Computed values

cubic ammonia [P2$_1$3, cubic] / r2SCAN+rVV10 / K$_0$ 10 GPa [experiment: bulk modulus 7.56 GPa (ice)]
orthorhombic InLi$_2$O$_2$F [Pmmn, orthorhombic] / r²SCAN / average volume per atom 10 Å³/atom
cubic triiron aluminide(2 1 0) surface [Fm$\bar{3}$m, cubic] / r²SCAN / surface energy 2.2 J m⁻²
orthorhombic antimony sulfide / r2SCAN+rVV10 / density ρ 4.56 g/cm3 / energy above the lowest-energy combination of other phases -68 meV atom⁻¹ / cohesive energy per atom 3.28 eV per atom [experiment: density 4.5 g/cm³ (stibnite, printed as specific gravity), cohesive energy 3.12 eV per atom (heats of formation)]
tetragonal Sn$_4$Pd$_{15}$Fe [P4/mmm, tetragonal] / r²SCAN (remark: the magnetic order is undecided) / highest magnetic moment on any atom 3.64 μ_B / μ_0M_s 0.18 T / unsigned degree of spin polarisation at E$_F$ 19 % / energy gain of the FM state over the most stable alternative spin configuration 2 meV per magnetic atom
hexagonal Al$_3$IrZr$_2$ [P6$_3$/mmc, hexagonal] / r²SCAN / highest magnetic moment on any atom 0.38 μ_B / μ_0M_s 0.16 T / unsigned degree of spin polarisation at E$_F$ 31 % / energy gain of the FM state over the most stable alternative spin configuration 16 meV per magnetic atom
monoclinic AlGa$_2$PSe$_3$ [Cm, monoclinic] / r2SCAN+rVV10 / K$_0$ 52 GPa
TaMoO4 [Cmmm] / r²SCAN / calculated smallest valence-to-conduction band separation at the same k-point 0.31 eV
tetragonal GdBaSb(0 0 1) surface [P4/nmm, tetragonal] / r²SCAN / work function φ 2.1 eV
orthorhombic barium bromate(0 1 0) surface [Fdd2, orthorhombic] / r²SCAN / surface energy 0.2 J m⁻²
beta-sodium aluminum fluoride [Immm, orthorhombic] / r²SCAN / density ρ 2.84 g/cm3 / energy above the lowest-energy combination of other phases 68 meV atom⁻¹ / cohesive energy per atom 4.54 eV per atom [experiment: Na3AlF6 (cryolite, P21/c): density 2900 kg/m³ (298 K)]
monoclinic CoLa$_2$Si [P2$_1$/m, monoclinic] / r²SCAN / highest magnetic moment on any atom 0.65 μ_B / μ_0M_s 0.00 T / unsigned degree of spin polarisation at E$_F$ 0.00 % / energy gain of the FM state over the most stable alternative spin configuration -4 meV per magnetic atom
monoclinic strontium magnesium fluoride [C2/c, monoclinic] / derived from diffusion Monte Carlo on cohesion (with LDA's fixed nodes) and from the RPA on formation and cohesion (on r2SCAN's orbitals) / RPA underestimation of the cohesive energy 0.17 eV per atom
rhombohedral barium hexafluoroplatinate [R$\bar{3}$, rhombohedral] / r²SCAN / average volume per atom 14 Å³/atom
monoclinic zirconium trisulfide [P2$_1$/m, monoclinic] / r2SCAN+rVV10 / calculated band gap E$_g$ 1.4 eV [experiment: band gap 2.0 eV (roughly, at an unstated temperature)]
CuGaSeS [I212121] / r²SCAN / G 35 GPa / elastic modulus 92 GPa